When C54 TiSi2 [Fddd] is calculated with DFT (r2SCAN), the volume is 14.0 Å³ per atom. In the lab, TiSi2 (Fddd) shows a volume of 14.14 Å³/atom (diffraction). When TiNbC2 [P4/mmm] is calculated with DFT (PBEsol), the density of states within about 0.2 eV of the Fermi level is 0.317 states/eV per atom, the mean Fermi velocity is 6.435 10⁵ m/s, the shear modulus (Hill average) is 220.7 GPa, the Young's modulus (Hill average) is 530.2 GPa, the elastic constant C11 is 577.5 GPa and the elastic constant C12 is 195.7 GPa. When cubic CaPd<sub>2</sub> intermetallic [No. 227] (on the lattice of CaAl2) is calculated with DFT-LDA, the density of states within about 0.2 eV of the Fermi level is 0.598 states/eV per atom. We ran hybrid DFT (HSE06) on CuAu-ordered Ga<sub>2</sub>PAs (-3% biaxial strain in the (001) plane) and found that its calculated smallest direct gap is 2.133 eV. In the lab, GaP0.5As0.5 (alloy, F-43m) shows a smallest direct gap of 2.04 eV (polycrystal, 1e+17 carriers per cm³, 300 K, electroreflectance). When zinc oxide (ZnO) (-1.5% biaxial strain in the (0001) plane, other dimensions held) is calculated with RPBE, the energy relative to the unstrained cell is 4.603 meV/atom and the mean in-plane stress, positive in tension is -4.247 GPa. When delafossite AgInO<sub>2</sub> (at 5 GPa) is calculated with PET-OMAD-S (machine-learned potential), the mean lattice thermal conductivity at 300 K is 15.90 W/(m K), the lattice thermal conductivity across the c axis at 300 K is 15.02 W/(m K), the lattice thermal conductivity along the c axis at 300 K is 17.68 W/(m K) and the mean lattice thermal conductivity at 300 K with a single isotope of each element is 15.98 W/(m K). We ran PBE+D4 on tetragonal B<sub>2</sub>AsSb [No. 115] (+3.6% biaxial strain in the (001) plane) and found that its energy relative to the unstrained cell is 29.05 meV/atom and its mean in-plane stress, positive in tension is 7.830 GPa. We ran DFT (PBE) on zinc-blende GaAs [F-43m] (at 4 GPa) and found that its volume is 22.6 Å³ per atom. In experiments on GaAs (F-43m) at ambient pressure, the volume is 22.59 Å³/atom (diffraction). We ran PET-OMat-S+D3(BJ) (machine-learned potential) on tetragonal NiSi<sub>3</sub>P<sub>4</sub> [No. 121] (-1.5% biaxial strain in the (001) plane) and found that its energy relative to the unstrained cell is 3.280 meV/atom and its mean in-plane stress, positive in tension is -2.101 GPa. When indium phosphide (InP) (+1.5% uniaxial strain along [001]) is calculated with DFT (PBE), the hole mass (harmonic mean over directions) is 0.085 m_e, the energy relative to the unstrained cell is 1.043 meV/atom and the uniaxial stress, positive in tension is 0.857 GPa. When unstrained InP (sphalerite, F-43m) is measured, the hole mass is 0.4 m_e. When tetragonal TaMo<sub>2</sub> intermetallic [No. 139] is calculated with DFT (PBE), the density of states within about 0.2 eV of the Fermi level is 0.437 states/eV per atom and the mean Fermi velocity is 7.725 10⁵ m/s. We ran PBE+D3(BJ) on rhombohedral ZrNCl [No. 166] (at 3 GPa) and found that its lowest optical phonon at the zone centre (negative if imaginary) is 130.9 cm⁻¹, its mean lattice thermal conductivity at 300 K is 14.18 W/(m K), its lattice thermal conductivity across the c axis at 300 K is 19.51 W/(m K), its lattice thermal conductivity along the c axis at 300 K is 3.521 W/(m K) and its mean lattice thermal conductivity at 300 K with a single isotope of each element is 15.11 W/(m K). We ran DFT-LDA on cubic LiRuGa<sub>2</sub> intermetallic [No. 225] and found that its elastic constant C44 is 98.60 GPa and its Poisson's ratio (Hill average) is 0.345. When alpha-Li<sub>2</sub>O is calculated with PET-OMAD-S (machine-learned potential), the mean lattice thermal conductivity at 300 K is 18.04 W/(m K) and the mean lattice thermal conductivity at 300 K with a single isotope of each element is 18.57 W/(m K). When Ti2CuAl [P4/mmm] is calculated with DFT (PBEsol), the volume is 14.7 Å³ per atom. We ran DFT (PBE) on trigonal Hf<sub>2</sub>CP [No. 164] and found that its bulk modulus is 181 GPa. When β-SiC is calculated with GW (G0W0@PBE), the calculated band gap is 2.22 eV. Experiment gives it a band gap of 2.2 eV (3C, bulk). When purple plague (AuAl<sub>2</sub>) [No. 225] is calculated with PET-OMAD-S (machine-learned potential), the shear modulus (Hill average) is 36.29 GPa, the Young's modulus (Hill average) is 97.29 GPa, the elastic constant C11 is 133.2 GPa, the elastic constant C12 is 85.84 GPa, the elastic constant C44 is 48.33 GPa and the Poisson's ratio (Hill average) is 0.340. When cubic SrCl<sub>2</sub> (-4.5% uniaxial strain along [111]) is calculated with DFT (PBEsol), the volume is 27.1 Å³ per atom. Measurements on unstrained SrCl2 (Fm-3m) find a volume of 28.23 Å³/atom (diffraction). We ran PET-OMat-S (machine-learned potential) on Ni2AgSi [Fm-3m] and found that its volume is 12.6 Å³ per atom. When cubic Nb<sub>3</sub>V intermetallic [No. 225] is calculated with DFT (PBEsol), the bulk modulus is 182 GPa. We ran DFT (PBEsol) on dhcp La [No. 194] (remark: doubtful) and found that its mean linear thermal expansion coefficient at 300 K is 3.425 10⁻⁶/K and its thermal expansion coefficient across the c axis at 300 K is -4.134 10⁻⁶/K. As measured, La (P63/mmc) has a linear thermal expansion coefficient of 4.9 10⁻⁶/K (273 to 373 K) and a linear thermal expansion coefficient of 1 10⁻⁶/K (in the basal plane, 293 K). We ran GW (G0W0@PBE) on rutile-type SiO<sub>2</sub> and found that its calculated band gap is 8.32 eV. In the lab, SiO2 (P42/mnm) shows an optical gap of 8.75 eV (single crystal, 290 K, optical absorption threshold). When ScAu2Mg [Fm-3m] is calculated with DFT (PBEsol), the formation energy is -0.77 eV per atom.